Computed values

Q: What does r2SCAN+rVV10 give for V4Mn5O12 in C2/c, No. 15?
A: The net spin moment is 1.48 μ_B/atom.

Q: What does GAM give for CrCo8 in I4/mmm, No. 139?
A: The net spin moment is 1.91 μ_B/atom.

Task: estimate the MS-B86bl result for Co4Ni in Immm, No. 71 (under biaxial strain of +2% in the (100) plane).
Answer: net spin moment 1.56 μ_B/atom

Task: estimate the LDA result for Pt2Pd2Fe5 in C2/m, No. 12.
Answer: net spin moment 1.68 μ_B/atom

Task: estimate the rMGGAC result for MoFeGaC in P-3m1, No. 164.
Answer: net spin moment 0.37 μ_B/atom

Task: estimate the SCAN+rVV10 result for NiPt2 in Cmmm.
Answer: net spin moment 0.52 μ_B/atom

Q: What does MS-PBEl give for NdNi4Si in Cmmm, No. 65?
A: The net spin moment is 0.51 μ_B/atom.

Q: What does rev-vdW-DF2 give for VZr2Pt2S10 in P-3m1?
A: The net spin moment is 0.07 μ_B/atom.

Task: estimate the HSE result for Y6FeBi2 in P-62m, No. 189.
Answer: net spin moment 0.08 μ_B/atom

Task: estimate the HSE result for Ta5WCo6 in Immm, No. 71 (using the Ta5WMo6 cell parameters).
Answer: net spin moment 1.01 μ_B/atom

Q: What does GGA-PBEsol give for Cs2BaIrO4 in I-4m2, No. 119 (remark: not the ground state; doubtful: a reported test of magnetic order or of stability may not show what is said of it)?
A: The net spin moment is 0.00 μ_B/atom.

Task: estimate the TASK result for Ti2Nb2CoAl7 in Imm2, No. 44.
Answer: net spin moment 0.12 μ_B/atom

Q: What does LDA give for VTeS in P2/m (spins ferromagnetic)?
A: The net spin moment is 0.12 μ_B/atom.

Task: estimate the MS2 result for MnCN2 in P6_3/mmc, No. 194 (using the CoCN2 cell parameters).
Answer: net spin moment 0.26 μ_B/atom

Task: estimate the BEEF-vdW result for NdMgPO in R-3m, No. 166.
Answer: net spin moment 0.75 μ_B/atom

Task: estimate the GGA-PBEsol result for Zr3Co3Zn2Hg in Amm2 (-1.5% biaxial strain in the (001) plane).
Answer: net spin moment 0.04 μ_B/atom

Q: What does SCAN+rVV10 give for SrMnSb2 in P4/nmm, No. 129 ((001) plane strained biaxially by +1.5%, remaining dimensions unchanged)?
A: The net spin moment is 0.00 μ_B/atom.

Q: What does GGA-PBEsol give for FeCo8 in I4/mmm, No. 139?
A: The net spin moment is 1.71 μ_B/atom.

Task: estimate the r2SCAN+SOC result for NiAgIr6 in P4/mmm, No. 123.
Answer: net spin moment 0.46 μ_B/atom

Q: What does GGA-PBEsol give for CaTiSeO6 in P-31m, No. 162?
A: The net spin moment is 0.06 μ_B/atom.

Task: estimate the r²SCAN result for Mn2Fe3Al in P4/mmm (on the lattice of Ti2Fe3Al).
Answer: net spin moment 2.32 μ_B/atom

Q: What does GGA-PBEsol give for CsRb3Gd4S8 in R-3m?
A: The net spin moment is 1.75 μ_B/atom.

Q: What does TM give for Fe4STe3 in P4mm, No. 99?
A: The net spin moment is 1.02 μ_B/atom.

Task: estimate the HSE result for Fe3Ni2 in P4/mmm, No. 123 (remark: doubtful: it relaxed to a cell whose proportions differ from the given one's by over 8%).
Answer: net spin moment 2.27 μ_B/atom
When Fe0.6Ni0.4 (alloy, Fm-3m) is measured, the saturation moment per atom is 1.78 μB (magnetisation).